When TiNiSi-type CoGeMn is calculated with DFT (r2SCAN), the cell volume per atom is 13.0 Å³ per atom.

When AgInTe2 (I-42d) is calculated with r²SCAN+rVV10, the cell volume per atom is 33.4 Å³ per atom. In experiments on it, the volume is 33.02 Å³/atom (diffraction).

We ran DFT (r2SCAN) on La2Al3 (Cmce) and found that its cell volume per atom is 25.6 Å³ per atom.

We ran DFT (r2SCAN) on MgCd3S4 (P-43m) and found that its cell volume per atom is 24.7 Å³ per atom.

When orthorhombic SiUW (Pnma) is calculated with DFT (r2SCAN), the cell volume per atom is 17.5 Å³ per atom.

When Pt3Ge (I4/mcm) is calculated with DFT (r2SCAN), the cell volume per atom is 15.3 Å³ per atom.

We ran DFT (r2SCAN) on orthorhombic Al4LaNi (Pmma) and found that its cell volume per atom is 18.3 Å³ per atom.

We ran DFT (r2SCAN) on cubic Ga2Nd3Ni6 (Im-3m) and found that its cell volume per atom is 16.6 Å³ per atom.

We ran DFT (r2SCAN) on orthorhombic AlMn5Rh6 (Cmmm) and found that its cell volume per atom is 13.9 Å³ per atom.

We ran DFT (r2SCAN) on Zr3N2 (R-3c) (no spin) and found that its cell volume per atom is 14.5 Å³ per atom.

We ran DFT (r2SCAN) on orthorhombic CdGa16Zr31 (Fmm2) and found that its cell volume per atom is 20.3 Å³ per atom.

When tetragonal As2Cr3O2Sr2 (I4/mmm) is calculated with r²SCAN+rVV10, the cell volume per atom is 16.7 Å³ per atom.

We ran r²SCAN0 on rhombohedral F48NbTi7Zn8 (R-3) and found that its cell volume per atom is 13.2 Å³ per atom.

When monoclinic HLa4Pd20Sn12 (Pm) (spin polarization neglected) is calculated with DFT (r2SCAN), the cell volume per atom is 20.4 Å³ per atom.

We ran r²SCAN+rVV10 on trigonal lithium strontium orthosilicate (P3121) and found that its cell volume per atom is 11.2 Å³ per atom.

When monoclinic C2NTi6 (C2/m) is calculated with DFT (r2SCAN), the cell volume per atom is 12.9 Å³ per atom.

We ran DFT (r2SCAN) on Ir4ZnGa3 (P4/mmm) and found that its cell volume per atom is 13.7 Å³ per atom.

When trigonal Gd3N2S (P-3m1) is calculated with DFT (r2SCAN), the cell volume per atom is 17.4 Å³ per atom.

We ran r²SCAN+rVV10 on tetragonal AsCdK (P4/nmm) and found that its cell volume per atom is 26.9 Å³ per atom.

When rhombohedral CuFeO3 (R-3) is calculated with r²SCAN+U+rVV10, the cell volume per atom is 9.7 Å³ per atom.

When SrAgAs (P63/mmc) is calculated with DFT (r2SCAN), the cell volume per atom is 24.9 Å³ per atom. In the lab, it shows a volume of 24.55 Å³/atom (diffraction).

When I-copper(I) tetrathiomolybdate (I-42m) is calculated with r²SCAN+D4, the cell volume per atom is 20.9 Å³ per atom.

When rhombohedral N2NaNb (R-3m) is calculated with r²SCANh, the cell volume per atom is 11.8 Å³ per atom.

When monoclinic Nb5Te (P2/m) (spin polarization neglected) is calculated with r²SCAN+rVV10, the cell volume per atom is 18.4 Å³ per atom.